barium orthovanadate (Ba3V2O8) (space group R-3m) by r²SCAN -> lattice parameter a 5.790 Å, c-axis lattice parameter 21.34 Å, D_calc 5.161 g/cm3, mean nearest-neighbour distance 1.929 Å, smallest first-neighbour distance of barium 2.615 Å, maximum distance from Ba to its first-shell neighbors 2.953 Å; vs measured: a = 5.791, c = 21.321 Å (diffraction), density 5.14 g/cm³ (hexagonal, 298 K)
MgZn2As2 (magnesium zinc arsenide) (space group C2/m) by GGA-PBEsol -> lattice parameter a 6.983 Å, b lattice parameter 4.035 Å, c-axis lattice parameter 6.651 Å, D_calc 5.404 g/cm3, mean nearest-neighbour distance 2.563 Å, average nearest-neighbor distance around As (CN = 7) 2.646 Å
ScInS2 (scandium indium sulfide) (space group R-3m), biaxial ε∥ = -1.5%, (0001) plane by HSE -> lattice parameter a 3.699 Å, c-axis lattice parameter 22.55 Å, D_calc 4.174 g/cm3, mean nearest-neighbour distance 2.722 Å, smallest first-neighbour distance of sulfur 2.580 Å, maximum distance from S to its first-shell neighbors 2.580 Å
Cs2MoO2S2 (space group C2/c) by HSE -> lattice parameter a 12.34 Å, b lattice parameter 7.718 Å, c-axis lattice parameter 10.71 Å, D_calc 3.559 g/cm3, mean nearest-neighbour distance 2.269 Å, β (conventional cell) 123.1 degrees